Calculated properties

r2SCAN run on orthorhombic FeZnCu4Ge2S8 (space group Amm2) finished: largest spin magnetic moment in an atom-centered sphere = 3.20 μB
r2SCAN run on ThCr2Si2-type Co2LaP2 finished: largest spin magnetic moment in an atom-centered sphere = 0.70 μB [measured: ordered moment = 0.44 μB (for Co, by neutron diffraction, on a polycrystal)]
r2SCAN+U run on monoclinic Pu2Cl3F (space group C2/m) finished: largest spin magnetic moment in an atom-centered sphere = 5.11 μB
r2SCAN+U+rVV10 run on Cs3NaV2Cl9 (space group C2/m) finished: largest spin magnetic moment in an atom-centered sphere = 2.12 μB
r2SCAN run on hexagonal CoMgLa (space group P-62m) finished: largest spin magnetic moment in an atom-centered sphere = 1.65 μB
r2SCAN run on Mg6MnGa2 (space group Cm) finished: largest spin magnetic moment in an atom-centered sphere = 3.89 μB
r2SCAN run on rhombohedral Co3Sc4 (space group R-3m) finished: largest spin magnetic moment in an atom-centered sphere = 1.05 μB
r2SCAN run on tetragonal Ga2Pd4CrSc (space group P4/mmm) finished: largest spin magnetic moment in an atom-centered sphere = 3.46 μB
r2SCAN run on orthorhombic Ga8Co3Sc3 (space group Immm) finished: largest spin magnetic moment in an atom-centered sphere = 1.73 μB
r2SCAN run on tetragonal FeZr2H5 (space group P4/ncc) finished: largest spin magnetic moment in an atom-centered sphere = 1.64 μB, avg. spin splitting (VBM − 1 eV to VBM) = 0.026 eV, average spin splitting in the lowest 1 eV of unoccupied states = 0.047 eV, maximum spin polarisation of the current = 0.0 %, energy of the lowest competing magnetic order relative to the lowest altermagnetic order = 44 meV per magnetic atom
r2SCAN run on orthorhombic AlVHf (space group Amm2) finished: largest spin magnetic moment in an atom-centered sphere = 1.94 μB
r2SCAN+rVV10 run on Cs3Y2PaSe6 (space group C2/m) finished: largest spin magnetic moment in an atom-centered sphere = 1.18 μB